## carbon (#227), uniaxial strain ε = -0.8% along [001]
PBE0@PBE results
calculated bandgap energy: 5.69 eV
observed: unstrained C (diamond, Fd-3m): band gap = 5.5 eV (bulk)

## ordered Sn0.25Si0.75 (#42)
revTPSS results
remark: doubtful: the gap is so narrow that the bands may be crossed or inverted
calculated bandgap energy: 0.06 eV

## cubic barium difluoride
HSE06@PBE results
calculated bandgap energy: 8.95 eV
observed: band gap = 10.5 eV

## zircon lutetium vanadate
TPSS results
calculated bandgap energy: 3.02 eV
observed: band gap = 3.79 eV (normal-incidence reflectance maximum)

## CsCl-type ZrRu, biaxial ε_∥ = -3%, (001) plane
r2SCAN meta-GGA results
calculated bandgap energy: 0.00 eV

## lanthanum monoiodide (#194)
HSE06 hybrid DFT results
calculated bandgap energy: 0.00 eV

## hexagonal cadmium(II) sulfide
DFT (PBE) results
calculated bandgap energy: 1.11 eV
observed: band gap = 2.4 eV (greenockite)

## zinc-blende aluminium arsenide, uniaxial strain ε = +1.5% along [001]
GW (G0W0@PBE) results
calculated bandgap energy: 1.96 eV
observed: unstrained AlAs (F-43m): band gap = 2.16 eV (approximate)

## zinc-blende aluminum monophosphide (#216)
PBE0 results
calculated bandgap energy: 3.00 eV
observed: band gap = 2.52 eV (0 K, indirect)

## AlBP2 (P3m1), +1.5% uniaxial strain along [1-100]
HSE06 hybrid DFT results
calculated bandgap energy: 1.03 eV

## wurtzite zinc(II) sulfide
DFT (PBEsol) results
calculated bandgap energy: 2.15 eV
observed: band gap = 3.91 eV (2H, 2 K, gap at Gamma)

## MgSc (#166)
DFT (PBEsol) results
calculated bandgap energy: 0.00 eV

## lead titanium oxide (#99), (001) in-plane biaxial strain of +3%, no out-of-plane cell relaxation
DFT (PBEsol) results
calculated bandgap energy: 1.80 eV

## NaCl-type strontium monoxide
r2SCAN meta-GGA results
calculated bandgap energy: 3.75 eV
observed: band gap = 5.7 eV

## delafossite YCuO2 (#166)
PBEsol+U results
calculated bandgap energy: 2.91 eV
observed: YCuO2 (phase not stated): optical gap = 3.5 eV

## In3Sn (#139)
r2SCAN+rVV10 results
calculated bandgap energy: 0.00 eV

## SbAlN2 (#166)
BLYP results
calculated bandgap energy: 0.00 eV

## PbFCl-type CaFCl, P = 4 GPa
r2SCAN0 results
calculated bandgap energy: 8.25 eV

## rock-salt calcia, biaxial ε_∥ = +2.4%, (001) plane
HSE06 hybrid DFT results
calculated bandgap energy: 5.09 eV
observed: unstrained CaO (NaCl type, Fm-3m): band gap = 7.0 eV (approximate value)

## c-boron monophosphide
HSE06@PBE results
calculated bandgap energy: 1.97 eV
observed: band gap = 2.0 eV (300 K)

## wurtzite aluminium nitride
GW (G0W0@PBE) results
calculated bandgap energy: 5.77 eV
observed: band gap = 6.28 eV (wurtzite, 300 K)

## beta-trilithium nitride, uniaxial strain ε = +1.5% along [1-100]
HSE06@PBE results
calculated bandgap energy: 2.30 eV
observed: unstrained Li3N (P6/mmm): band gap = 2.2 eV (300 K)

## tetragonal lanthanum carbide, P = 4 GPa
DFT (PBEsol) results
calculated bandgap energy: 0.00 eV
observed: LaC2 (I4/mmm) at ambient pressure: band gap = 0 eV (a metal, no gap)

## MgZn2O3 (#119), uniaxial strain ε = +3% along [001]
RPBE+D3 results
calculated bandgap energy: 1.43 eV
observed: MgZn2O3 (alloy, P63mc): band gap = 3.99 eV (film, optical transmission)